Computed values

When ilmenite-type ZnGeO₃ (shear strain of +1.5% between the [0001] and [11̄00] directions) is calculated with HSE06 hybrid DFT, the mean nearest-neighbour (NN) spacing is 1.894 angstrom, the shortest O–neighbor distance in the first coordination shell is 1.866 angstrom and the maximum distance from O to its first-shell neighbors is 2.010 angstrom.
We ran DFT (PBEsol) on NbMoN2 (P-6m2) and found that its K0 is 356 GPa.
When Sn₂O (P4₂/mnm, no. 136) is calculated with HISS, the near-Fermi-level density of states (DOS, window half-width ≈ 0.2 eV) is 0.340 states/eV per atom.
When C₃₂H₁₆O₆ (P2₁/c, no. 14) (under 3 GPa) is calculated with rVV10 (remark: doubtful: the cell isn't fully relaxed; without LO-TO splitting), the highest-frequency Γ mode without LO–TO splitting is 3179 1/cm.
We ran BEEF-vdW on EuRh₂ (Fd3̄m, no. 227) (-3.6% biaxial (001) strain at constant perpendicular cell length) and found that its total magnetic moment per atom is 2.15 μB/atom.
When Hf₂TiV₂Se₁₀ (P3̄m1, no. 164) is calculated with HSE06 hybrid DFT, the maximum site-projected spin moment is 1.407 μ_B.
When PtNi₈ (I4/mmm, no. 139) is calculated with DFT (PBEsol), the formation energy per atom is -0.02 eV/atom.
We ran DFT (PBEsol) on Mn₂Co₃Pt₄Ni₃ (P2/m, no. 10) and found that its unit-cell edge length a is 5.252 angstrom, its unit cell dimension b is 2.652 angstrom, its c is 11.05 angstrom, its ρ_calc is 13.81 g/cc, its mean nearest-neighbour (NN) spacing is 2.561 angstrom and its angle between the a and c axes of the conventional cell is 103.7 °.
In the lab, unstrained Cu2ZnGeSe4 (I-42m) shows a volume of 21.73 Å³/atom (diffraction). We ran PET-OMat-S (machine-learned potential) on stannite Cu₂ZnGeSe₄ (I4̄2m, no. 121) (+0.75% (110) biaxial strain) and found that its cell volume per atom is 22.8 A^3/atom.
We ran HSE12 on ordered AgTe₀.₂₅Se₀.₂₅S₁.₅ (P1, no. 1) and found that its photon energy at which the absorption coefficient reaches 10 μm⁻¹ is 2.969 eV, its optical reflectivity at a wavelength of 589 nm is 23.25 %, its RI at 589 nm is 2.862, its Im(ñ) at 589 nm is 0.000, its RI at 193 nm is 2.254 and its Im(ñ) at 193 nm is 1.297.
We ran DFT (PBEsol) on AgCuCdSiTe4 (I-4) (+0.8% biaxial strain in the (001) plane) and found that its cell volume per atom is 29.1 A^3/atom.
We ran r2SCAN meta-GGA on Rh3PtAl4 (R-3m) and found that its near-Fermi-level density of states (DOS, window half-width ≈ 0.2 eV) is 0.632 states/eV per atom.
In experiments on unstrained TaSe2 (P63/mmc), the band gap is 0 eV (a metal, no gap). We ran LDA (VWN) on 2Ha-TaSe₂ (-3% [112̄0] uniaxial strain) and found that its theoretical bandgap is 0.00 eV.
We ran PET-OMAD-S (machine-learned potential) on LuPt2Al (Fm-3m) (remark: without LO-TO splitting) and found that its highest-frequency Γ mode without LO–TO splitting is 202 1/cm.
When C₂H₄N₂Te₂ (P2₁/c, no. 14) is calculated with rVV10, the electron effective mass m* is 1.16 mₑ.
We ran r2SCAN meta-GGA on ordered PbS₀.₄Se₀.₂Te₀.₄ (I4mm, no. 107) (under 1.5 GPa) and found that its change in cell volume is -3.697 %.